Calculated properties

We ran HSE06 hybrid DFT on the (11-20) surface plane of Ca2AgAuAs2 (calcium silver gold arsenide) (P-6m2) (8.8 Å thick film) and found that its computed smallest direct gap is 1.102 eV.
When alpha-AgVO3 is calculated with r2SCAN+D3(BJ), the computed smallest direct gap is 2.191 eV.
When Ga2Al3P3Sb2 (Imm2) is calculated with HSE06 hybrid DFT, the computed smallest direct gap is 1.486 eV.
We ran HSE06 hybrid DFT on the (110) surface plane of Rb4HfTe4 (rubidium hafnium telluride) (I-42m) (20.9 Å thick film) and found that its computed smallest direct gap is 3.014 eV.
We ran GW (G0W0@r2SCAN) on AlBN2 (R3m) and found that its computed smallest direct gap is 5.552 eV.
We ran HSEsol on Zr2TiS3Se3 (Cm) and found that its computed smallest direct gap is 1.005 eV.
When Cd5Se2Te3 (Imm2) is calculated with HSE06 hybrid DFT, the computed smallest direct gap is 1.305 eV.
We ran HISS on CoPS(100) (Pmn2_1) (13.4 Å thick film) and found that its computed smallest direct gap is 0.852 eV.
When LaBiO2Te(100) (I4mm) (4.0 Å thick film) is calculated with HSE06 hybrid DFT, the computed smallest direct gap is 2.276 eV.
We ran r2SCAN+rVV10 on GaAl4As2Sb3 (Cm) and found that its computed smallest direct gap is 1.042 eV.
We ran HSE06 hybrid DFT on YScCSe(11-20) (P6_3mc) (3.6 Å thick film) and found that its computed smallest direct gap is 2.105 eV.
We ran HSE06 hybrid DFT on CoSeBr (C2/m) and found that its computed smallest direct gap is 1.992 eV.
We ran GGA-PBEsol on Pb2CdSnTe4 (R3m) (remark: doubtful: the gap is so narrow that the bands may be crossed or inverted) and found that its computed smallest direct gap is 0.469 eV.
When PbClI(100) (P4/nmm) (7.1 Å thick film) is calculated with HISS+SOC, the computed smallest direct gap is 2.714 eV.
When MgGa2GeO6(010) (C2/c) (10.4 Å thick film) is calculated with r2SCAN+D3(BJ), the computed smallest direct gap is 2.599 eV.
We ran HISS+SOC on CaRhSiN(100) (P4/nmm) (3.9 Å thick film) and found that its computed smallest direct gap is 0.719 eV.
We ran DFT-LDA on a sheet of Sn4Ge4Se5Te3 (Pm) (2 layers) (remark: doubtful: the cells may differ in a second way, such as a distortion that only some of them made, so their differences needn't come from the stated change) and found that its computed smallest direct gap is 0.415 eV.
When the (010) surface of Cu2SiS3 (Fdd2) (11.0 Å film) is calculated with HSE12s, the computed smallest direct gap is 2.562 eV. Measurements on bulk Cu2SiS3 (Cc) find a band gap of 2.56 eV (powder).
We ran N12-SX on HgIn4P4S (R3m) and found that its computed smallest direct gap is 1.318 eV.
We ran HISS on Sn3S5Se (P31m) and found that its computed smallest direct gap is 2.727 eV and its hole mass (harmonic mean over directions) is 3.473 m_e.
When the (110) surface of BaCaCdPAs (Cmc21) (12.7 Å film) is calculated with HSE06 hybrid DFT, the computed smallest direct gap is 1.406 eV.
When the (11-20) surface plane of Mg2CdZnTe4 (magnesium cadmium zinc telluride) (R3m) (4.5 Å thick film) is calculated with GGA-PBEsol, the computed smallest direct gap is 2.478 eV.
When a sheet of plumboselite (Pb3SeO5) (Cmc21) (2 layers) is calculated with HSE06 hybrid DFT, the computed smallest direct gap is 3.863 eV.
We ran HSE12 on In2STe2(100) (Imm2) (4.4 Å thick film) and found that its computed smallest direct gap is 2.789 eV.